β-NbPt₃; r2SCAN; average volume per atom 15.7 Å^3/atom; vs observed: volume = 15.35 Å³/atom (diffraction)
ε-Cu3Sn in Cmcm; B3LYP; average volume per atom 15.2 Å^3/atom; vs observed: volume = 14.27 Å³/atom (293 K, diffraction)